Computed values

CaLaTeSe in P4/mmm, 1 + 1 superlattice
functional: HSE06
atomic volume: 30.5 Å³ per atom

Pd6AlIn in Fm-3m, 1 + 1 superlattice
functional: PBEsol
atomic volume: 15.0 Å³ per atom

La-Y-Mn-Rh compound LaYMnRh₂ in Pmmn, 2 + 2 superlattice
functional: PBEsol
formation energy per atom: -0.47 eV/atom

CuInSe₂ (copper indium selenide) in P4̄m2
functional: PET-MAD-S 1.6 (machine-learned potential)
elastic stiffness c44: 30.36 GPa
ν_VRH: 0.339
speed of sound (longitudinal, polycrystalline): 3.917 km/s
polycrystalline transverse sound velocity: 1.935 km/s
Debye temperature from elastic constants: 222.4 K
experiment: CuInSe2 (I-42d): Poisson's ratio 0.35 (polycrystal, 295 K, from pulse-echo speeds of sound), longitudinal speed of sound 4.143 km/s (polycrystal, 295 K, ultrasonic pulse-echo), transverse speed of sound 1.982 km/s (polycrystal, 295 K, ultrasonic pulse-echo), Debye temperature 243.7 K (polycrystal, from elastic constants, pulse-echo overlap sound velocities)

Ti₆SnGeN₂ in C2/m, 2 + 2 superlattice
functional: PBEsol
Debye temperature from elastic constants: 512.7 K

Fe-Ni-Ga compound Fe₂NiGa in F4̄3m
functional: PBEsol+DMFT
theoretical bandgap: 0.00 eV

Fe3Co3Pt2 in Pmm2, 1 + 1 superlattice
functional: PBEsol
formation energy per atom: -0.05 eV/atom

Zn-Ga-Mg compound Zn₂GaMg in C2/m
functional: MACE-MPA-0 (machine-learned potential)
polycrystalline shear modulus in the Voigt-Reuss-Hill approximation: 10.26 GPa
E_Hill: 28.90 GPa
highest Γ-point phonon frequency of the simulation cell: 249.5 cm⁻¹
ν_VRH: 0.408
speed of sound (longitudinal, polycrystalline): 3.527 km/s
polycrystalline transverse sound velocity: 1.387 km/s

Sc-Cu-Pt compound Sc₃CuPt in P2/m, 1 + 1 superlattice
functional: r2SCAN
average bond length from Pt to its 8 closest atoms: 2.789 Å
average bond length from Cu to its 8 closest atoms: 2.801 Å

Pd₂Te (palladium telluride) in P6₃/mmc
functional: r2SCAN
elastic stiffness c33: 145.7 GPa
elastic stiffness c44: 49.31 GPa
ν_VRH: 0.392
speed of sound (longitudinal, polycrystalline): 4.011 km/s
polycrystalline transverse sound velocity: 1.688 km/s
Debye temperature from elastic constants: 211.1 K

Cd-Y-Al compound CdY₃Al₂ in P4/mmm
functional: OFR2
density of electronic states g(E) within roughly 0.4 eV on either side of the Fermi level: 0.545 states/eV per atom

MgZnSe₂ (magnesium zinc selenide) in Cmmm, 1 + 1 superlattice
functional: HSE06
formation energy per atom: -1.10 eV/atom